First-principles data

Q: What does DFT-PBEsol give for Ga4Ru3 (C2/m, No. 12)?
A: The compression modulus is 137 GPa.

Task: estimate the PET-OMAD-S (machine-learned potential) result for rock-salt CHf.
Answer: compression modulus 227 GPa
As measured, CHf (Fm-3m) has a bulk modulus of 242 GPa (room-temperature experiment of Brown et al. 1966).

Q: What does PBE+D3 give for Al2AsSb (P3m1)?
A: The compression modulus is 59 GPa.

Task: estimate the PET-OMat-S (machine-learned potential) result for half-Heusler HfPtGe (F-43m).
Answer: compression modulus 149 GPa

Q: What does PET-OMat-S (machine-learned potential) give for IrPt3Si4 (Pm)?
A: The compression modulus is 187 GPa.

Task: estimate the DFT-PBE result for rock-salt HfN.
Answer: compression modulus 273 GPa
As measured, it has a bulk modulus of 260 GPa.

Q: What does PET-MAD-S 1.6 (machine-learned potential) give for HgZnTe2 (P63mc)?
A: The compression modulus is 43 GPa.

Q: What does DFT (r2SCAN) give for NiRu (P4/mmm, No. 123)?
A: The compression modulus is 276 GPa.